Calculated properties

1. Nb-doped WSe₂ (10^20.25 cm⁻³) grown at 600 °C with an anion share of 0.15: VASP (PBEsol with hybrid band edges) (remark: an upper limit) common logarithm of the compensating charge per cubic centimetre 12
2. BN: monolayer hexagonal BN with 2 O added, and 1 B and 2 N removed, structure 288ebc: our DFT code (PBEsol) energy relative to the initial configuration -2.78 eV
3. Ba₃ScTe₅ [P6₃/mcm]: r²SCAN+rVV10 mass density 5.90 g cm⁻³, formation energy ΔE_cp relative to the most competing phases -2 meV per atom, atomization energy per atom 4.43 eV per atom, density of states at the Fermi level 0.15 per eV per atom
4. HfZnPN [R-3m]: r2SCAN meta-GGA heat of formation -1.08 eV per atom
5. RbSbF6 [R-3]: HSE06 hybrid DFT calculated E_g 7.76 eV
6. YCuSb [F-43m]: r2SCAN meta-GGA net magnetization 0.00 μB/atom
7. Mg₃Pd₁₃Sb₂ [I4/mmm], H in an interstitial position: r2SCAN meta-GGA binding energy E_b of one inserted H atom 0.17 eV, V(host + one H atom) − V(host) 2.6 Å3, change in total magnetization of the cell upon insertion of one H atom 0.00 μ_B
8. silicon dimer functionalized with NC– (left) and –CN (right) at a strain of +1.5%: VASP (PBE, half hole) ΔE_B(Si 2p) of the right atom 0.49 eV
9. HoRh₂Ge₂ [I4/mmm], (001) surface plane: r2SCAN meta-GGA surface energy per unit area 1.27 J m-2
10. SrAg₂Si₂ [I4/mmm]: DFT (PBE) heat of formation -0.30 eV per atom
11. Nb-doped WS₂ (10^20.55 cm⁻³) grown at 1100 °C with an anion share of 0.8: our DFT code (r²SCAN) decimal logarithm of the hole number density per cubic centimetre 20.55, thermodynamic supersaturation -0.242 eV
12. wurtzite aluminum phosphide: r2SCAN meta-GGA net magnetization 0.00 μB/atom
13. AgZn₂InS₄ [I-4], (102) surface plane: band alignment in G0W0 (on r²SCAN's bands) E_vac − E_VBM at the G0W0 level 7.01 eV, depth of the G0W0 conduction band minimum below the vacuum level at the most stable surface 4.74 eV
14. Al2O3: the α-Al2O3(0001) surface with 1 F, 1 O and 1 H added, structure 06f787: our DFT code (PBEsol) energy relative to the initial configuration 0.77 eV
15. Mo₃Se₂Br₂ [P-1]: HSE06 hybrid DFT calculated E_g 2.08 eV
16. Hf₄CP [R3m], (01-12) surface plane: r2SCAN meta-GGA surface energy per unit area 1.83 J m-2
17. MoReP [Pnma]: r2SCAN meta-GGA heat of formation -0.31 eV per atom
18. MoS2, doped with 10^19 cm⁻³ Nb, grown at 1100 °C with anion share 0.6: our DFT code (r²SCAN) decimal logarithm of the hole number density per cubic centimetre 18.46, E_A − E_V 0.0980 eV, log10 dopant solubility [cm^-3] 20.75, thermodynamic supersaturation -0.997 eV
19. beta-PdZn [P4/mmm], (101) surface plane: PET-MAD, on a structure that it relaxed and DFT didn't H adsorption energy from a machine-learned potential (structure relaxed with the same potential) -0.23 eV, E_ads(CO) from MLIP relaxation -0.90 eV, adsorption energy difference E_ads(H) − E_ads(CO) from MLIP relaxations 0.67 eV
20. hexagonal 4H-SiC with Al at a doping level of 10^17.2 cm⁻³ (growth conditions: 1200 °C, anion share 1): VASP (PBEsol with hybrid band edges) (remark: an upper limit) common logarithm of the compensating charge per cubic centimetre 12
21. K2Pd3Ga [P63/mmc]: r2SCAN meta-GGA heat of formation -0.23 eV per atom
22. Dy₃IrPt₂Sn₃ [P-62m], (11-21) surface plane: RPBE E_ads(C) from RPBE 2.62 eV
23. CdP2O6 [I-4]: r2SCAN meta-GGA volume per atom 18.7 Å3/atom [experimental value: CdP2O6 (C2/c): volume 13.41 Å³/atom (296 K, diffraction)]
24. tetragonal BaNi₂As₂ [I4/mmm]: r²SCAN+rVV10 mass density 6.80 g cm⁻³, formation energy ΔE_cp relative to the most competing phases -8 meV per atom, atomization energy per atom 4.39 eV per atom, density of states at the Fermi level 0.69 per eV per atom
25. Ba₃HfTi₂O₉ [P-3m1]: HSE06 hybrid DFT calculated E_g 3.70 eV
26. Al deposited on Al(100) at 230 K at a rate of 100 ML/s: PBE barriers and bonds in kinetic Monte Carlo log10 of the island density in cm⁻² 13.44, bare area fraction of the seed at θ = 1 ML 15.1 %
27. UAl3Si [Cmmm]: r2SCAN meta-GGA mass density 6.41 g cm⁻³, formation energy ΔE_cp relative to the most competing phases 40 meV per atom, atomization energy per atom 4.39 eV per atom, density of states at the Fermi level 0.57 per eV per atom
28. +0.6%-strained In₂PSb: VASP (mBJ) log10 of the direct eeh Auger coefficient -27.31 cm⁶/s, log10 of the direct Auger recombination coefficient for holes -27.05 cm⁶/s, lower of the Γ–X and Γ–L valley separations 0.529 eV
29. BaAlSnH [P3m1]: r²SCAN+rVV10 volume per atom 24.1 Å3/atom
30. K₃OCl [Pnma]: r²SCAN+rVV10 mass density 2.14 g cm⁻³, formation energy ΔE_cp relative to the most competing phases 24 meV per atom, atomization energy per atom 3.01 eV per atom
31. Nb2Sn5 [P4/mbm], (001) surface: r²SCAN+rVV10 (remark: perhaps lowered by a distortion) surface energy per unit area 0.60 J m-2
32. BaPdP [P2₁3], (110) surface plane: r2SCAN meta-GGA surface energy per unit area 0.71 J m-2